crystal & space group & system & expt. & theory & remark & result \\
\hline
orthorhombic CuGeTe & Pmn2$_{1}$, no. 31 & - & - & HSE06 hybrid DFT & - & mean atomic volume 21.4 Å³ per atom \\
Pt3Cu2 & R-3m & at 8 GPa & - & HSE06 hybrid DFT & - & minimum optical phonon frequency ω$_{min}$ at the Γ point (imaginary modes negative) 46.91 cm⁻¹ \\
D022 VPt$_{3}$ & - & (100) in-plane biaxial strain of +2% & unstrained VPt3 (phase not stated): ordered moment = 1 μB (for V, 1.7 K, atomically ordered) & BEEF-vdW & - & electronic density of states near the Fermi level (within about 0.2 eV) 0.913 states/eV per atom; average electron speed at the Fermi level 3.215 10⁵ m/s; near-E$_{F}$ spin polarization 36.24 %; largest atomic spin magnetic moment 0.862 μ_B; E$_{strain}$ 9.315 meV/atom; half-trace of the in-plane stress tensor (compression negative) 4.900 GPa \\
orthorhombic In$_{3}$PAs$_{2}$ & Cmc2$_{1}$, no. 36 & - & - & r2SCAN meta-GGA & without LO-TO splitting & top zone-centre optical mode 318 cm⁻¹ \\
hexagonal CuYSn & P6$_{3}$mc, no. 186 & - & - & r2SCAN meta-GGA & - & heat of formation -0.69 eV per atom \\
monoclinic ScInS$_{3}$ & P2$_{1}$/m, no. 11 & - & - & r2SCAN+D3(BJ)+SOC & - & heat of formation -1.54 eV per atom \\
tetragonal Ca$_{2}$Au & I4/mmm, no. 139 & same cell size and shape as Ca$_{2}$Rh & - & DFT-LDA & - & average electron speed at the Fermi level 5.261 10⁵ m/s \\
hexagonal IrB$_{3}$ & P$\bar{6}$m2, no. 187 & - & - & r2SCAN meta-GGA & - & electronic density of states near the Fermi level (within about 0.2 eV) 0.366 states/eV per atom; average electron speed at the Fermi level 6.232 10⁵ m/s; orientationally averaged unscreened plasma frequency 7.146 eV; unscreened plasma energy in the basal plane 5.260 eV; free-carrier plasma energy in the c direction 9.892 eV; product of resistivity and electron mean free path, averaged over directions 6.903 10⁻¹⁶ Ω m² \\
monoclinic BaSrMo$_{2}$O$_{8}$ & Pm, no. 6 & +1.6% biaxial (100) strain at constant perpendicular cell length & BaSrMo2O8 (alloy, I41/a): band gap = 4.71 eV (nanostructure, UV-visible absorption) & HSE06 hybrid DFT & - & calculated band gap 5.65 eV \\
triclinic LuAlBr$_{5}$Cl & P1, no. 1 & - & - & r2SCAN+D3(BJ) & - & mean atomic volume 29.3 Å³ per atom \\
tetragonal Tl$_{2}$MnCl$_{5}$Br & I4mm, no. 107 & - & - & optB88-vdW & - & largest atomic spin magnetic moment 2.827 μ_B \\
rhombohedral Na$_{4}$RaP$_{2}$ & R$\bar{3}$m, no. 166 & uniaxial [1$\bar{1}$00] strain of -2% & - & N12-SX & - & calculated band gap 1.40 eV \\
Fe2P-type Pd$_{2}$Ge & - & [0001], [11$\bar{2}$0] shear strain component = +1.8% & - & HSE06 hybrid DFT & - & calculated band gap 0.00 eV \\
rhombohedral InGa$_{2}$BP$_{4}$ & R3m, no. 160 & - & - & r2SCAN meta-GGA & - & D$_{calc}$ 4.159 g/cc; mean nearest-neighbour (NN) spacing 2.244 angstrom; lattice constant a 3.782 angstrom; c-axis lattice parameter 37.60 angstrom; mean radius of the first coordination shell around the phosphorus site 2.306 angstrom \\
rhombohedral Ti$_{3}$C$_{2}$ & R$\bar{3}$c, no. 167 & - & - & DFT (PBEsol) & - & electronic density of states near the Fermi level (within about 0.2 eV) 0.636 states/eV per atom \\
rhombohedral Sr$_{2}$IrCu & R3m, no. 160 & - & - & r2SCAN meta-GGA & - & minimum optical phonon frequency ω$_{min}$ at the Γ point (imaginary modes negative) 80.73 cm⁻¹ \\
monoclinic K$_{2}$PdS$_{3}$ & C2/m, no. 12 & - & - & SevenNet-l3i5 (machine-learned potential) & - & heat of formation -0.55 eV per atom \\
Heusler ScCu2Ga & Fm-3m & - & volume = 14.59 Å³/atom (diffraction) & BEEF-vdW & - & mean atomic volume 15.1 Å³ per atom \\
cubic PdIn & Pm$\bar{3}$m, no. 221 & (111) in-plane biaxial strain of +1% & - & r2SCAN meta-GGA & without LO-TO splitting & top zone-centre optical mode 148 cm⁻¹ \\
monoclinic Ca$_{2}$Mn$_{2}$Ge$_{2}$C & C2/m, no. 12 & - & - & DFT (PBEsol) & - & v$_{L}$ (polycrystal) 5.543 km/s; S-wave velocity of the polycrystalline material 3.286 km/s; Debye temperature derived from elastic moduli 425.2 K \\
CaMgSi3 & Pmn21 & - & - & PET-MAD-S 1.6 (machine-learned potential) & - & polycrystalline shear modulus in the Voigt-Reuss-Hill approximation 18.09 GPa; isotropic Young's modulus in the Voigt–Reuss–Hill (VRH) scheme 48.62 GPa; ν$_{H}$ 0.344; v$_{L}$ (polycrystal) 5.902 km/s; S-wave velocity of the polycrystalline material 2.881 km/s; Debye temperature derived from elastic moduli 340.6 K \\
trigonal NaCaLaBr$_{6}$ & P3, no. 143 & same cell size and shape as NaSrLaBr$_{6}$ & - & DFT (PBEsol) & without LO-TO splitting & top zone-centre optical mode 141 cm⁻¹ \\
tetragonal digallium pentatelluride & I4/m, no. 87 & uniaxial [100] strain of +0.75% & Ga2Te5 (I4/m): smallest direct gap = 1.36 eV (film, optical absorption corrected for scattering) & LDA (VWN) & - & calculated band gap 0.93 eV \\
tetragonal LuNbS4 & I41/a & - & - & r2SCAN meta-GGA & - & mean atomic volume 22.1 Å³ per atom \\